Ga1 Sn1 Ti4 (space group No. 187) by SevenNet-0 (machine-learned potential) => volume per atom 17.4 Å³ per atom
O3 Sn1 Zr1 (space group No. 38), -0.5% biaxial strain parallel to (010) by LMBJ => CBM effective mass 0.42 m₀
Cr2 S4 Zr1 (space group No. 12), ferromagnetic (100) planes stacked antiferromagnetically by vdW-DF2 (remark: doubtful: it includes the strain energy of another functional's geometry) => energy difference ΔE relative to the ferromagnetically initialised solution 43.87 meV per Cr atom
Fe1 Mn3 Pt4 (space group No. 10), keeping the Mn₃FeNi₄ lattice by PBEsol => net spin moment 1.53 μB per atom
ordered Mg₀.₅Zn₁.₅La (space group No. 123) by HSE06 => density of states within about 0.2 eV of the Fermi energy 0.722 states/eV per atom
Nb1 O7 Y3 (space group No. 63) by MACE-MPA-0 (machine-learned potential) => G_Hill 71.37 GPa, isotropic Young's modulus in the Voigt–Reuss–Hill (VRH) scheme 182.2 GPa, VRH Poisson's ratio 0.276, isotropic aggregate VP 6.623 km s⁻¹, polycrystalline transverse sound velocity 3.682 km s⁻¹, Debye temperature from elastic constants 512.4 K; vs experiment: Nb1 O7 Y3 (Fm-3m): Young's modulus = 236 GPa
O7 Sc2 V2 (space group No. 12), spin-unpolarized by PBEsol => volume per atom 12.5 Å³ per atom
Nb2 Pd1 S6 (space group No. 12), -1.2% biaxial strain parallel to (010) by rVV10 => volume per atom 19.6 Å³ per atom
Li6 O6 W1 (space group No. 148) by r2SCAN => volume per atom 9.4 Å³ per atom
Fe6 Ni1 Pt1 (space group No. 123), ordered, space group P4/mmm, 33% unlike pairs by PBEsol => volume per atom 11.8 Å³ per atom
delta′-Ti₂N, +2.25% biaxial strain parallel to (110) by v2-sregTM => density of states within about 0.2 eV of the Fermi energy 0.429 states/eV per atom
MgZrRuRh (space group P-42m) by AM05 => density of states within about 0.4 eV of the Fermi energy 0.541 states/eV per atom
CaFeOSe (space group P21) by HSE06 => volume per atom 19.3 Å³ per atom
H3Se2 (space group P1), at 4 GPa by rev-vdW-DF2 => theoretical direct band gap 1.965 eV
Cu2 Se4 Ti1 Zn1 (space group No. 121) by SCAN+rVV10 (remark: doubtful: it includes the strain energy of another functional's geometry) => formation energy -0.65 eV/atom
C₄H₁₁NO₂S (space group No. 31), applied [100]–[001] shear of +2.25% by HSE06+D3 => theoretical direct band gap 8.095 eV, directionally averaged hole effective mass (harmonic mean) 1.464 m₀, strain-induced change in total energy 0.211 meV per atom, shear stress σs 0.352 GPa
As1 Ge1 Hg1 P1 Sn1 (space group No. 6) by HSE06 (remark: doubtful) => theoretical direct band gap 1.046 eV
Rh3 Zn1 (space group No. 44) by r2SCAN (remark: doubtful: it includes the strain energy of another functional's geometry) => formation energy -0.19 eV/atom
H8Ni3P2O12 (space group P21/c) by r²SCAN+rVV10 => net spin moment 0.24 μB per atom
C₃H₆N₈ (space group No. 2), -1% biaxial strain parallel to (001) by rVV10 => strain-induced change in total energy 0.275 meV per atom, mean in-plane normal stress in the tension-positive convention -0.534 GPa
Al1 Mo1 Nb2 (space group No. 225) by r2SCAN => volume per atom 16.8 Å³ per atom
Pb3SnSeTe2S (space group Pmm2), -0.8% biaxial strain in the (001) plane by PET-OMAD-S (machine-learned potential) => volume per atom 29.5 Å³ per atom
Ba2 Fe2 O5 (space group No. 123), spin spiral, turn angle 90° by HSE06 => net spin moment 0.00 μB per atom
Cs2AgInCl6 double perovskite (space group Fm-3m) by PBEsol => density 4.162 g/cc, nearest-neighbor distance averaged over all atoms 2.773 Å, unit-cell parameter a 10.38 Å, mean distance d_avg of the 6 nearest atoms from the In site 2.532 Å; vs experiment: a = 10.481 Å (cubic double perovskite (elpasolite), powder XRD)
TaCu3 (space group Fm-3m) by HSE06 (remark: doubtful: it includes the strain energy of another functional's geometry) => formation energy 0.19 eV/atom
CrNi3Te4 (space group R3m), spins 120° spiral by r2SCAN => net spin moment 0.00 μB per atom
Hf1 O4 V1 (space group No. 12), +2.4% biaxial strain parallel to (001) by optB88-vdW => net spin moment 0.17 μB per atom
ordered Cd₀.₅Hg₀.₅Se (space group No. 123) by HSE06 => volume per atom 23.3 Å³ per atom
As6 Au1 Ga2 Sb3 (space group No. 156) by r²SCAN-L (remark: doubtful: it includes the strain energy of another functional's geometry) => formation energy 0.02 eV/atom
Ir2 W1 (space group No. 12) by HSE06 => density of states within about 0.2 eV of the Fermi energy 0.557 states/eV per atom
Na1 Ru1 S2 (space group No. 164) by RPA@r²SCAN => formation energy -0.76 eV/atom
O8 U3 (space group No. 65), +1.5% biaxial strain parallel to (010) by MS1 => largest local spin magnetic moment μ_spin 0.929 μ_B, strain-induced change in total energy 5.964 meV per atom, mean in-plane normal stress in the tension-positive convention 4.808 GPa